First-principles data

orthorhombic BaPtO3 (No. 63) by revTPSS => calculated band gap 0.90 eV
1T-PdSe2 (P-3m1), +2.4% shear strain between [0001] and [1-100] by HSE06 => calculated band gap 0.00 eV; vs lab value: unstrained PdSe2 (layered pentagonal, Pbca): band gap 0.5 eV (optical transmission and reflection)
rhombohedral In2Ga3N2Sb3 (No. 160) by HSE06 => calculated band gap 0.00 eV
rhombohedral LaAlP2O6 (No. 166), pressure: 10 GPa by LC-ωPBE => calculated band gap 9.69 eV
tetragonal Pt2Ni2CuRu3 (No. 107) by HISS => calculated band gap 0.00 eV
Au3Al (I4/mmm) by r²SCAN-L => calculated band gap 0.00 eV
Mg2LaTaO6 (R-3) by DD-r²SCANH => calculated band gap 6.83 eV
monoclinic Al3CdBi (No. 11) by BEEF-vdW => calculated band gap 0.00 eV
tetragonal Au2CuSnTe4 (No. 121) by HSE06 => calculated band gap 0.00 eV
SiHBr3 (P63), at 2 GPa by HSE06+D3 => calculated band gap 5.77 eV
tetragonal CoSn2 (No. 140) by PBEsol => calculated band gap 0.00 eV
infinite-layer PrNiO2 by PBEsol => calculated band gap 0.00 eV
triclinic SrVSbO6 (No. 1) by HSE06 => calculated band gap 3.32 eV
tetragonal Fe2AuPdNi4 (No. 123) by HSE03 => calculated band gap 0.00 eV
Pt6In2SnSb (P-6m2) by HSE06 => calculated band gap 0.00 eV
Hf2NbB4 (Immm) by WC => calculated band gap 0.00 eV
monoclinic Cr2Ge4SeTe5 (No. 12) by HSE06 => calculated band gap 0.00 eV
UNCl (P4/nmm), +1% uniaxial strain along [001] by PBEsol (remark: doubtful) => calculated band gap 0.00 eV
In2GaAs3 (C2/m), at 1 GPa by HSE06 => calculated band gap 0.00 eV
tetragonal LiBSe2 (No. 122) by HSE06 => calculated band gap 2.84 eV
TiNb3W3Al (R3), +1.5% uniaxial strain along [11-20] by LDA => calculated band gap 0.00 eV
Zr4Ta4TeSe3 (I4mm) by r²SCAN+rVV10+SOC => calculated band gap 0.00 eV
Ag2PbSiO4 (I-4), at 4 GPa by PBEsol => calculated band gap 1.32 eV
wurtzite CdO (No. 186), Cmc21 symmetry before relaxation by HSE06 => calculated band gap 1.11 eV; vs lab value: CdO (rocksalt, Fm-3m): band gap 0.84 eV (300 K, indirect)